Simulation summary

According to PBEsol+SOC, D03-ordered triiron aluminide has a net magnetic moment of 1.4 μB per atom. In the lab, it shows a saturation moment per atom of 1.3 μB.

According to mBEEF, C2H6Br5SeTa (No. 36) (+1.6% biaxial (100) strain at constant perpendicular cell length) (remark: doubtful) has a mean electron effective mass of 4.55 electron masses.

According to PET-OMAD-S (machine-learned potential), bismuth (Bi) (No. 62) (under 4 GPa pressure) has a volume of 30 Å³ per atom. In the lab, Bi (R-3m) at ambient pressure shows a volume of 35.38 Å³/atom (diffraction).

According to MS1, Ce2GeCl2 (No. 164) has a density of states within about 0.2 eV of the Fermi level of 0.798 states/eV per atom, a spin polarisation near the Fermi level of 98.09 % and a largest spin moment on one atom of 0.907 μB.